First-principles data

r2SCAN+rVV10 run on orthorhombic Be1 S2 Zn1 [Pmn21, No. 31] finished: ΔEf = -1.08 eV atom⁻¹
r²SCAN run on cubic Ba2 O6 Sb1 Sc1 [Fm-3m, No. 225] finished: net spin moment = 0.00 μB per atom
r²SCAN run on Zr2GeO2 [P-1] finished: ρ = 6.37 g/cm3, ΔE vs. competing phases = 77 meV atom⁻¹, cohesive energy = 6.71 eV atom⁻¹, density of states at the Fermi level = 0.17 per eV per atom
r2SCAN+rVV10 run on HfSbSiSe6 [C2/m] finished: calculated bandgap = 0.38 eV
r²SCAN run on rhombohedral Fe9 Hf2 Th1 [R-3m, No. 166] finished: maximum local magnetic moment = 2.62 μB, magnetisation μ0M = 1.21 T, magnitude of the spin polarization at the Fermi level = 27 %, min(E_non-FM) − EFM = 97 meV per magnetic atom
r²SCAN run on rutile germanium oxide finished: bulk modulus K = 252 GPa; vs experimental value: bulk modulus = 265 GPa (rutile)
r2SCAN+U+rVV10 run on orthorhombic F2 Se1 W1 [Cmme, No. 67] finished: net spin moment = 0.00 μB per atom
r2SCAN+rVV10 run on trigonal Ni2 S2 Te1 [P3, No. 143] finished: net spin moment = 0.06 μB per atom
r²SCAN run on tetragonal C3 Ta1 Tc2 Zr2 [I4/mmm, No. 139] finished: ΔEf = -0.70 eV atom⁻¹
r²SCAN run on tetragonal Ga3 N2 [P-4m2, No. 115], without spin polarization finished: ρ = 6.05 g/cm3, cohesive energy = 4.11 eV atom⁻¹, density of states at the Fermi level = 0.04 per eV per atom
r²SCAN run on Mg2BeSi3N6 [P1] finished: bulk modulus K = 204 GPa
r2SCAN+rVV10 run on rhombohedral C2 S1 Sr2 [R-3m, No. 166] finished: ρ = 3.37 g/cm3, ΔE vs. competing phases = 47 meV atom⁻¹, cohesive energy = 5.53 eV atom⁻¹
r2SCAN+D4 run on GeSb4Se4 [P-3m1] finished: ΔEf = -0.17 eV atom⁻¹
r²SCAN run on α-SnO [P4/nmm] finished: V/N = 17.9 Å^3/atom; vs experimental value: volume = 17.48 Å³/atom (diffraction)
r²SCAN run on triclinic O4 Si3 [P-1, No. 2] finished: net spin moment = 0.00 μB per atom
r²SCAN run on orthorhombic B1 Ir1 Y1 [P212121, No. 19] finished: ρ = 10.07 g/cm3, ΔE vs. competing phases = -10 meV atom⁻¹, cohesive energy = 6.65 eV atom⁻¹, density of states at the Fermi level = 0.61 per eV per atom